orthorhombic LaMnO3, nickel atom occupying a manganese lattice site (NiMn), 1-in-8 replacement | LC-ωPBE (remark: doubtful: the cell isn't fully relaxed) | theoretical widest gap near the Fermi level 6.424 eV | theoretical gap between filled and empty levels 6.424 eV | net spin moment of the cell 29 μB | largest spin moment on one atom 4.301 μB; vs experiment: undoped LaMnO3 (Pnma): band gap 1.1 eV (approximate value)
orthorhombic SiS2, vanadium atom occupying a silicon lattice site, 1-in-12 replacement | GAM (remark: doubtful) | theoretical widest gap near the Fermi level 0.728 eV
Hg3STe2 (C2), Se substituting for S, 25% Se | HSE06 hybrid DFT | theoretical widest gap near the Fermi level 1.568 eV | theoretical gap between filled and empty levels 1.568 eV
ZnGa2Se4 (No. 111), bismuth atom occupying a selenium lattice site (BiSe), 1-in-16 replacement | evGW0@r2SCAN | theoretical widest gap near the Fermi level 0.833 eV | theoretical gap between filled and empty levels 0.833 eV; vs experiment: undoped ZnGa2Se4 (defective stannite, I-42m): band gap 2.44 eV (single crystal, 0 K, temperature-dependent optical absorption)